Calculated properties

- W4Se3Te5 in Cm: optPBE-vdW (remark: doubtful: it includes the strain energy of another functional's geometry) formation energy -0.2 eV per atom
- Ca4Mg in I4/m: DFT (PBEsol) formation energy 0.0 eV per atom
- NaLiInGaS<sub>4</sub> in #82: HSE06 hybrid DFT formation energy -1.0 eV per atom
- Cs<sub>4</sub>CrSe<sub>3</sub>S in #8: HSE06 hybrid DFT formation energy -1.1 eV per atom
- PtIn<sub>5</sub> in #140: r2SCAN meta-GGA formation energy -0.3 eV per atom
- ZrNbCGe in #164: SCAN+rVV10 (remark: doubtful: it includes the strain energy of another functional's geometry) formation energy -0.8 eV per atom
- TaMo in #47: r2SCAN+SOC (remark: doubtful: it includes the strain energy of another functional's geometry) formation energy -0.2 eV per atom
- Ge<sub>2</sub>O<sub>3</sub> in #148, freestanding sheet, layer number N = 1: MACE-MPA-0 (machine-learned potential) (remark: doubtful: it includes the strain energy of another functional's geometry) formation energy -1.6 eV per atom
- Mg<sub>3</sub>AuZn<sub>2</sub> in #123: HSE06 hybrid DFT (remark: doubtful: it includes the strain energy of another functional's geometry) formation energy -0.2 eV per atom
- WS<sub>3</sub> in #191: DFT (PBEsol) formation energy -0.1 eV per atom
- PbTaNbV2O11 in R3m: WC (remark: doubtful: it includes the strain energy of another functional's geometry) formation energy -2.6 eV per atom
- VW<sub>2</sub>CN<sub>2</sub> in #187: DFT (PBEsol) formation energy -0.7 eV per atom
- KGdS<sub>2</sub> in #166: HSE06 hybrid DFT (remark: doubtful: it includes the strain energy of another functional's geometry) formation energy -2.0 eV per atom
- BaPb7Si4O16 in Pm: WC (remark: doubtful: it includes the strain energy of another functional's geometry) formation energy -2.0 eV per atom
- Hf<sub>7</sub>TiRu<sub>2</sub> in #1: r2SCAN meta-GGA formation energy -0.3 eV per atom
- CrPt<sub>7</sub> in #225: HSE06 hybrid DFT (remark: doubtful) formation energy -0.2 eV per atom
- TeS in #5: r2SCAN+D3(BJ) formation energy 0.0 eV per atom
- LaCoBN in #129: r2SCAN meta-GGA formation energy -1.0 eV per atom
- Cd<sub>4</sub>ZnS<sub>4</sub>Te in #160: r2SCAN+D3(BJ) formation energy -0.8 eV per atom
- FeMo<sub>5</sub>Co in #38: MACE-MPA-0 (machine-learned potential) formation energy 0.2 eV per atom
- Hg<sub>4</sub>TeSO<sub>8</sub> in #3, freestanding sheet, layer number N = 1: rev-vdW-DF2 formation energy -0.7 eV per atom
- Pt<sub>2</sub>S<sub>3</sub>Se in #12, freestanding sheet, layer number N = 1: rev-vdW-DF2 formation energy -0.4 eV per atom
- In<sub>2</sub>GaAlTe<sub>4</sub> in #121: N12 (remark: doubtful: it includes the strain energy of another functional's geometry) formation energy -0.3 eV per atom
- Sc2Bi2Sb2Te9 in Cm: N12 (remark: doubtful: it includes the strain energy of another functional's geometry) formation energy -0.5 eV per atom
- K<sub>2</sub>NiF<sub>6</sub> in #225: DFT (PBEsol) formation energy -2.2 eV per atom [observed: formation enthalpy = -1963 kJ/mol, or -2.261 eV per atom (at 298 K, by solution calorimetry)]
- In<sub>6</sub>AlAs<sub>6</sub>Sb in #160: HSE06 hybrid DFT formation energy -0.3 eV per atom
- Sn<sub>3</sub>PbSe<sub>2</sub>Te<sub>2</sub> in #42: SCAN+rVV10 formation energy -0.3 eV per atom
- Al<sub>3</sub>GaGe<sub>4</sub>O<sub>14</sub> in #1: SevenNet-l3i5 (machine-learned potential) formation energy -2.1 eV per atom
- FrCrSe2 in R-3m: HSE06 hybrid DFT (remark: doubtful: it includes the strain energy of another functional's geometry) formation energy -1.0 eV per atom
- Nb<sub>3</sub>N<sub>2</sub> in #167: mBEEF (remark: doubtful: it includes the strain energy of another functional's geometry) formation energy -1.0 eV per atom
- Ir<sub>8</sub>SiGe<sub>3</sub> in #6: r2SCAN+SOC (remark: doubtful: it includes the strain energy of another functional's geometry) formation energy -0.2 eV per atom
- ZrSnTe<sub>4</sub> in #74: DFT (PBEsol) formation energy -0.4 eV per atom